DFT results

At the vdW-DF3-opt2 level, the platinum tin selenide PtSnSe (space group P2_13) shows a magnetic moment per atom of 0.0 Bohr magnetons per atom.

At the r2SCAN with the coupling to phonons level, ZrTi2N (space group Cmmm) shows a r2SCAN electronic specific heat coefficient γ, including any spin-orbit correction of 4.25 mJ/(mol K²).

In experiments on ScMn6Ge6 (P6/mmm), the ordered moment is 1.94 μB (for Mn, 300 K, neutron powder diffraction). At the r²SCAN level, ScMn6Ge6 (space group P6/mmm) shows a maximum atomic magnetic moment μ_max of 2.42 μ_B, a saturation magnetic polarisation J_s of 0.00 T, an abs((N_↑ − N_↓)/(N_↑ + N_↓)) at E_F of 0.00 % and an energy by which FM order is favored over the best competing order of -15 meV per magnetic atom.

According to HSE, the barium cerium oxide Ba6CeO8 (space group Fm-3m) has a calculated min. direct gap of 4.22 eV and a calculated E_g (with SOC) of 4.06 eV.

According to HSE, Al2(CN2)3 (space group R-3c) has a calculated bandgap of 4.2 eV.

At the Boltzmann equation in r2SCAN+U level, the chromium vanadium molybdenum oxide CrVMoO7 (space group P-1) (remark: without scattering by spins) shows a lattice thermal conductivity anisotropy κ_max/κ_min at room temperature (r2SCAN+U, BTE) of 1.50, a lowest directional κ_L at room temperature (r2SCAN+U, phonon BTE) of 1.97 W m-1 K-1, a Tr(κ_ph)/3 at room temperature from the phonon Boltzmann equation at the r2SCAN+U level of 2.37 W m-1 K-1 and a mean phonon thermal conductivity κ_ph at room temperature and 20 nm grain size calculated using r2SCAN with a Hubbard U correction of 1.72 W m-1 K-1.

According to Boltzmann equation in r2SCAN, strontium metaniobate (space group P2_1/c) has an off-diagonal share of the lattice thermal conductivity at room temperature from r2SCAN Boltzmann transport of 14.51 %, a max-to-min anisotropy ratio of the phonon thermal conductivity at room temperature from r²SCAN BTE calculations of 1.43, a lattice contribution to the thermal conductivity along the least conducting axis at room temperature, calculated by solving the BTE with the r²SCAN functional of 3.55 W m-1 K-1, an average phonon broadening relative to mode frequency at room temperature from the BTE with the r2SCAN functional of 2.22 %, an average lattice thermal conductivity at room temperature from the Boltzmann transport equation with r2SCAN of 4.07 W m-1 K-1 and an average lattice thermal conductivity at room temperature for a grain size of 20 nm (r2SCAN) of 2.27 W m-1 K-1.

At the r2SCAN+rVV10 level, Ba5Sb3O (space group I4/mcm) shows an incompressibility of 31 GPa.

According to r2SCAN, from the optical spectrum, Nb5W3 intermetallic (space group R-3m) has a Drude plasma energy ħω_p of 6.75 eV.

At the r2SCAN+rVV10 level, a (210) slab of rubidium difluoroiodate (space group Pca2_1) shows an E_vac − E_VBM of 7.1 eV.

At the AMSET without the carriers' screening of phonons (r2SCAN's bands fitted to HSE06's, with spin-orbit coupling) level, Ag2MgGeS4 (space group P-42m) shows a μ_e (AMSET, 600 K) of 49 cm²/(V s), a peak n-type thermoelectric power factor S²σ at 600 K from AMSET of 5.7 μW/(cm K²), a Seebeck coefficient calculated with AMSET at 600 K and an electron concentration of 10¹⁹ cm⁻³ of -249 μV K⁻¹, a ZT at optimal n-type doping (T = 600 K, assumed κ_L) of 0.24, a second-best-axis μ_n at 600 K computed with AMSET of 46 cm²/(V s) and a polar optical phonon scattering rate of electrons in the pure crystal at 600 K of 98.2 per ps.

At the r2SCAN+DMFT at 600 K with a fixed double counting, paramagnetic, from the conductivity under 0.5 eV level, ErFe4B (space group P6/mmm) shows an effective plasma frequency ω_p from the DMFT optical spectral weight below 0.5 eV of 4.35 eV.